DFT results

According to DFT (r2SCAN), monoclinic Sb3SrZn (space group C2/m, #12) has a volume per atom of 29.1 Å³ per atom.
At the DFT (r2SCAN) level, TiCu2 (space group I4/mmm) shows a volume per atom of 13.2 Å³ per atom.
At the DFT (r2SCAN) level, monoclinic GaNbO2 (space group P21/m, #11) shows a volume per atom of 13.5 Å³ per atom.
At the r²SCAN+U level, CoO2 (space group Pa-3) shows a volume per atom of 9.5 Å³ per atom. Measurements on CoO2 (Cm) find a volume of 10.12 Å³/atom (diffraction).